crystal	space group	case	method	remark	volume [Å³ per atom]	measured
strontium chloride	P-3m1, No. 164	-	rev-vdW-DF2	-	31.3	SrCl2 (Fm-3m): volume = 28.23 Å³/atom (diffraction)
Ta4Li3CsO12	Im-3, No. 204	-	r2SCAN	-	11.6	-
Hf3Pd2Pb3	P-62m	-	PBEsol	-	20.7	-
ScHSSe	Cmc21, No. 36	biaxially strained by +2% in the (010) plane	r2SCAN+D3(BJ)	-	22.0	-
ZnGeP2	Aem2	-	HSE06	-	20.2	ZnGeP2 (I-42d): volume = 20.05 Å³/atom (diffraction)
Ru3WO8	C2/m, No. 12	under an applied pressure of 5 GPa	MACE-MPA-0 (machine-learned potential)	doubtful: it relaxed to a cell whose proportions differ from the given one's by over 8%	11.0	-
C26H16Se2	P2/c, No. 13	-	rVV10	-	10.6	-
CuPdHf	I4mm, No. 107	-	PBEsol	-	15.6	-
Ti3P	I-4, No. 82	-	r2SCAN	-	15.4	-
W4VGe3	I4/mcm, No. 140	biaxially strained by +0.75% in the (001) plane	r2SCAN	-	14.9	-
Au2RbCsSSe	Amm2, No. 38	-	r2SCAN	-	37.4	-
CoPd5	Cmmm	-	EAM (force field)	-	14.2	-
C10H4Br2N4S4	P21/c, No. 14	-	LDA	-	13.8	volume = 15.41 Å³/atom (296 K, diffraction)
Ni2Co5Si2Ge2	P3m1, No. 156	-	MACE-MPA-0 (machine-learned potential)	-	11.8	-
Sn2Y	Cmcm, No. 63	-	PET-MAD-S 1.6 (machine-learned potential)	-	26.3	-
Sb2STe2	P2/m, No. 10	under uniaxial strain of +1% in the [010] direction	rev-vdW-DF2	-	30.1	-
CuPt6Fe	P4/mmm, No. 123	-	HSE06	doubtful	14.5	-
Al3Fe4Mn	P4/mmm, No. 123	under uniaxial strain of +1% in the [001] direction	r2SCAN	doubtful: it relaxed to a cell whose proportions differ from the given one's by over 8%	12.9	-
Co5VNb4	P4/mmm, No. 123	-	PBEsol	-	13.1	-
Ag2LiSbSe4	P-42m, No. 111	-	AM05	-	33.1	-
moganite (silica)	-	under uniaxial strain of +3% in the [100] direction	r2SCAN	-	13.0	unstrained SiO2 (C2/c): volume = 12.67 Å³/atom (298 K, diffraction)
Sn2CuAu2Ni	Immm, No. 71	-	TM	-	17.2	-
RhCoTiSi	Cmmm, No. 65	biaxially strained by +1% in the (001) plane	r2SCAN	-	12.8	-
Ag	Fm-3m	-	PET-MAD-S 1.6 (machine-learned potential)	-	17.5	volume = 17.06 Å³/atom (diffraction)
Hf3MgN	Pm-3m, No. 221	-	PBEsol	-	17.3	-
Ga3PdPt2LaCa2	Amm2, No. 38	under an applied pressure of 6 GPa	PBEsol	-	18.8	-
Ca8Cu	Fm-3m	-	SG4	-	38.4	-
Al3B3N3SbP2	P31m, No. 157	-	PBEsol+D3(BJ)	-	12.0	-
tetracyanoethylene	P21/c, No. 14	under an applied pressure of 2 GPa	MACE-MPA-0+D3(BJ) (machine-learned potential)	doubtful: it relaxed to a cell whose proportions differ from the given one's by over 8%	14.0	-
Pb4SSeTe2	P4mm	-	GFN1-xTB (tight binding)	-	27.3	-
NbLaCa2O6	C2/m, No. 12	-	PBEsol	-	14.1	-
BiSn2SbTe5	Cmc21, No. 36	-	PBEsol	-	33.9	-